DFT results

Compound, Space group, System, Theory, Cell volume per atom [A^3/atom], observed
silver carbonate, "Cmcm, No. 63", -, optB86b-vdW, 13.0, Ag2CO3 (P21/m): volume 12.57 Å³/atom (diffraction)
thallium tantalum selenide, "I-43m, No. 217", -, PBE, 32.8, -
YWO4Br, "P-1, No. 2", -, r2SCAN+rVV10, 17.5, -
Ti5CrSi4, "P4/m, No. 83", nonmagnetic calculation, r2SCAN, 14.6, -
Yb3SiO5, "I4/mcm, No. 140", -, r2SCAN, 12.3, -
Ti5Nb4Ga, "P4/mmm, No. 123", -, PBE, 17.2, -
LuMn6Ga2Sn4, "P6/mmm, No. 191", -, r2SCAN, 17.9, -
GdZnSn2, "P4/nmm, No. 129", -, r2SCAN, 23.6, -
LaAuAl, "P-6m2, No. 187", -, r2SCAN, 24.3, -
ErPdSi, Pnma, -, PBE, 18.5, -
KNaLi2O2, "P4/nmm, No. 129", -, r2SCAN, 11.6, -
α-sodium manganese dioxide, "C2/m, No. 12", -, r2SCAN+U+rVV10, 10.6, volume 10.70 Å³/atom (diffraction)